Calculated properties

| formula | symmetry | system | functional | remark | result | observed |
|---|---|---|---|---|---|---|
| CdMnS2 | R3m | - | PBEsol | not the ground state | largest spin moment on one atom 4.584 μB | - |
| orthorhombic HgCoVO4 | Cmcm | - | r2SCAN | - | largest spin moment on one atom 2.690 μB | - |
| tetragonal SnZn3Fe8O16 | P-4m2 | - | PBE+U | - | largest spin moment on one atom 4.290 μB | - |
| MnGa4 | Im-3m | - | PBE | - | largest spin moment on one atom 1.212 μB | ordered moment = 0.8 μB (cubic PtHg4 type, for Mn, 1.5 K, neutron powder diffraction) |
| hexagonal ordered MnS0.5Te0.5 | P-6m2 | shear strain of +2.4% between the [11-20] and [0001] directions | PBE | - | largest spin moment on one atom 3.926 μB; energy relative to the unstrained cell 0.500 meV/atom; shear stress 0.340 GPa | - |
| monoclinic V3TlO7 | P21/m | - | r2SCAN | - | largest spin moment on one atom 1.090 μB | - |
| tetragonal WCrO6 | P4/mmm | (001) plane strained biaxially by -1% | r2SCAN | doubtful | largest spin moment on one atom 0.486 μB; energy relative to the unstrained cell 5.500 meV/atom | - |
| A-gadolinium oxide | - | - | PBEsol0 | - | largest spin moment on one atom 6.851 μB | - |
| monoclinic CaMnGe2O6 | C2/c | - | r2SCAN | - | largest spin moment on one atom 4.540 μB | ordered moment = 4.44 μB (for Mn, 1.4 K, neutron powder diffraction) |
| V3GeSe8 | - | sheet | revPBE | - | largest spin moment on one atom 0.892 μB | - |
| PbVSe3 | Pm-3m | - | revPBE | not the ground state; doubtful | largest spin moment on one atom 1.308 μB | - |
| rhombohedral CdMnSe2 | R3m | - | PW91 | - | largest spin moment on one atom 4.290 μB | - |